First-principles data

| Crystal | Space group | System | Theory | Remark | Result | expt. |
|---|---|---|---|---|---|---|
| orthorhombic InSc5N6 | Cmmm | (100) in-plane biaxial strain of +2% | r2SCAN | - | maximum distance from In to its first-shell neighbors 2.393 Å; strain component in the direction normal to (100) -1.190 % | - |
| Cu2Mn2AsP | P4mm | - | SevenNet-l3i5 (machine-learned potential) | not the ground state | single-crystal elastic constant C44 37.20 GPa | - |
| W2Sn2S5Te3 | P3m1 | +0.5% biaxial strain in the (0001) plane | rev-vdW-DF2 | - | volume 22.9 Å3/atom | - |
| NaCl-type CuCl | - | - | PBEsol | doubtful | shear modulus (VRH average) 5.89 GPa; modulus of elasticity (Hill average) 17.20 GPa; polycrystalline Poisson's ratio ν (Hill average) 0.461 | CuCl (F-43m): shear modulus = 8.9 GPa, Young's modulus = 24.8 GPa; CuCl (zincblende, F-43m): Poisson's ratio = 0.396 (Hill average from single-crystal stiffnesses, ultrasonic pulse) |
| orthorhombic GaInPAs | Pmm2 | uniaxially strained by +2.4% along [010] | AM05 | - | lowest optical phonon frequency at Γ (imaginary shown as negative) 68.90 cm⁻¹ | - |
| monoclinic OsSbSe | P21/c | - | PBEsol | doubtful | electron effective mass m* 0.61 m0 | - |
| tetragonal InBP2 | P-4m2 | - | HSE06@PBE | - | theoretical VBM–CBM gap 0.80 eV | - |
| orthorhombic SnSi7 | Amm2 | - | PBE | doubtful: the gap is so narrow that the bands may be inverted | electron effective mass m* 0.28 m0 | - |
| KNiP3O9 | R3 | - | optB86b-vdW+U | - | magnetic moment 0.14 μ_B/atom | - |
| ZrTiO4 | P-4m2 | at 4 GPa | PBEsol | - | theoretical VBM–CBM gap 2.41 eV | ZrTiO4 (alloy, Pbcn) at ambient pressure: band gap = 3.65 eV (diffuse reflectance at room temperature) |
| CoNiSi4 | P4/mmm | -2% biaxial strain in the (001) plane | GFN1-xTB (tight binding) | - | strain energy per atom 2.566 meV/atom; average in-plane stress (σ_xx + σ_yy)/2 (tensile > 0) -1.711 GPa | - |
| SnS2 | - | ultrathin sheet, under an in-plane biaxial strain of +2% | PBE | - | electron effective mass m* 0.41 m0 | - |
| orthorhombic In2Te3 | Immm | - | PBE+D3(BJ) | - | density of states at the Fermi level 0.520 states/eV per atom; ΔE relative to R-3m 35.16 meV/atom | - |
| trigonal Pb2Si6C7Ge | P3m1 | - | r2SCAN+rVV10 | doubtful: it includes the strain energy of another functional's geometry | E_form 0.38 eV atom⁻¹ | - |
| monoclinic VTiMoNbO8 | Cm | - | PBE | doubtful | magnetic moment 0.06 μ_B/atom | - |
| CuCl2 | P4/mmm | - | r2SCAN | - | average electron speed at the Fermi level 4.490 10⁵ m/s | - |
| tetragonal Ti3Hf2N5 | I4/mmm | - | rSCAN | - | E_form -1.97 eV atom⁻¹ | - |
| Ruddlesden-Popper ZrSr2O4 | I4/mmm | uniaxially strained by +1% along [110] | PBEsol | - | volume 15.3 Å3/atom | - |
| hexagonal MoTiN2 | P-6 | - | PET-OMat-S (machine-learned potential) | - | volume 10.5 Å3/atom | - |
| monoclinic ScMgSe2I | P2/m | in the unit cell of MgAlSe2I | PBEsol | - | θ_D from elastic constants 204.7 K | - |
| tetragonal NbCoAgO4 | P4322 | - | PBE+U | - | lattice parameter a 6.465 Å; lattice parameter c 8.710 Å | - |
| monoclinic Ge3Si3N8 | Pm | (001) in-plane biaxial strain of -3% | PBEsol | - | volume 11.2 Å3/atom | - |
| orthorhombic AlGa2As3 | Imm2 | - | PET-MAD-S 1.6 (machine-learned potential) | - | E_form -0.50 eV atom⁻¹ | - |
| Si3C2 | R3m | - | rev-vdW-DF2 | - | volume 11.9 Å3/atom | - |
| rhombohedral AlGa3O6 | R3 | (0001) in-plane biaxial strain of +4.5% | PBE | - | electron effective mass m* 0.22 m0 | - |
| cubic YLi2 | Fd-3m | - | PBEsol | - | density of states within about 0.2 eV of the Fermi energy 0.898 states/eV per atom | - |
| cubic LiBr | Fm-3m | in the unit cell of LiCl | PET-MAD-S 1.6 (machine-learned potential) | - | longitudinal wave velocity of the polycrystalline aggregate 5.070 km/s; transverse acoustic velocity v_T in polycrystalline form 2.874 km/s; θ_D from elastic constants 371.7 K | LiBr (NaCl structure, Fm-3m): Debye temperature = 246.8 K (from elastic constants, zero pressure); unstrained LiBr (NaCl structure, Fm-3m): longitudinal speed of sound = 3.622 km/s (polycrystal, derived from elastic constants and density, VRH average), transverse speed of sound = 2.072 km/s (polycrystal, derived from elastic constants and density, VRH average) |
| CaPb2TeO6 | Fm-3m | - | PBE | - | lowest optical phonon frequency at Γ (imaginary shown as negative) -166.5 cm⁻¹ | - |
| trigonal AsSbCl3I3 | P3 | - | MACE-MPA-0+D3(BJ) (machine-learned potential) | - | shear modulus (VRH average) 4.29 GPa; modulus of elasticity (Hill average) 10.53 GPa; single-crystal elastic constant C11 13.60 GPa; single-crystal elastic constant C12 1.77 GPa; single-crystal elastic constant C13 4.24 GPa; single-crystal elastic constant C33 10.39 GPa | - |
| SnPbO2 | - | ultrathin sheet, under an in-plane biaxial strain of +2% | PBE0@PBE | - | theoretical minimum direct band gap 3.936 eV | - |
| rock-salt BN | - | - | MACE-MPA-0 (machine-learned potential) | - | ΔE relative to the WZ phase 1730 meV/atom | - |
| orthorhombic TaTiSiGe | Pmmn | (100) in-plane biaxial strain of +1.2% | r2SCAN | - | theoretical VBM–CBM gap 0.00 eV | - |